GGA-PBEsol run on LaCoSiP [P4/nmm], lattice fixed to that of LaIrSiP finished: bulk modulus K = 69 GPa
PET-OMat-S (machine-learned potential) run on NbAg5Zn4 [P4/mmm] finished: bulk modulus K = 96 GPa
MACE-MPA-0 (machine-learned potential) run on TiMo5Ir2 [P-4m2] finished: bulk modulus K = 237 GPa
MACE-MPA-0 (machine-learned potential) run on Hg2SiSe4 [I-42m], on the lattice of Hg2SiS4 finished: bulk modulus K = 53 GPa
GGA-PBEsol run on MgBeZn2Se4 [I-42m] finished: bulk modulus K = 63 GPa
PET-OMat-S (machine-learned potential) run on Hf3V2O10 [R-3m] finished: bulk modulus K = 247 GPa
GGA-PBEsol run on Mg2TaSe3 [P-3m1] finished: bulk modulus K = 83 GPa
AFQMC run on cubic perovskite cesium magnesium fluoride, Pm-3m starting model finished: bulk modulus K = 70 GPa
GGA-PBEsol run on WMoCo [Imm2] finished: bulk modulus K = 272 GPa
GGA-PBEsol run on Sr2Mg2ZnHg3Si4 [Cm] finished: bulk modulus K = 56 GPa
MACE-MPA-0 (machine-learned potential) run on half-Heusler LiInGe [F-43m] finished: bulk modulus K = 43 GPa
GGA-PBEsol run on delafossite silver gallium oxide [R-3m] finished: bulk modulus K = 156 GPa [experiment: bulk modulus 169 GPa (3-layer polytype, powder, synchrotron XRD to 9.7 GPa)]
LDA run on BaTaNO2 [P4/mmm] finished: bulk modulus K = 216 GPa
PET-MAD-S 1.6 (machine-learned potential) run on K8NaLi3As4 [Imm2] finished: bulk modulus K = 17 GPa
HISS run on HfPdAuAl [F-43m] finished: bulk modulus K = 165 GPa
MACE-MPA-0 (machine-learned potential) run on CaAg2PbSSe3 [P1] finished: bulk modulus K = 35 GPa
MACE-MPA-0 (machine-learned potential) run on BaCrMoO6 [Cm] (remark: doubtful: it relaxed to a cell whose proportions differ from the given one's by over 8%) finished: bulk modulus K = 49 GPa
SevenNet-l3i5 (machine-learned potential) run on YAuOTe [Cmme] finished: bulk modulus K = 71 GPa
r²SCAN run on Ti2Ir2Co2CdGa [P-4m2], on the lattice of Ti2Ir2Co2ZnGa finished: bulk modulus K = 246 GPa
SevenNet-l3i5 (machine-learned potential) run on CoNiV2Sb4 [P-3m1] finished: bulk modulus K = 99 GPa
r²SCAN run on CoRuAl [P3m1], on the lattice of CoAgAl (remark: doubtful) finished: bulk modulus K = 112 GPa
GGA-PBEsol run on KNaAl2Ge2 [P4mm] finished: bulk modulus K = 28 GPa
PET-OMat-S (machine-learned potential) run on Cu2Sn3Pb [Pn-3m] finished: bulk modulus K = 59 GPa
PET-OMat-S (machine-learned potential) run on LaFeGa5 [P4/mmm] (remark: not the ground state) finished: bulk modulus K = 73 GPa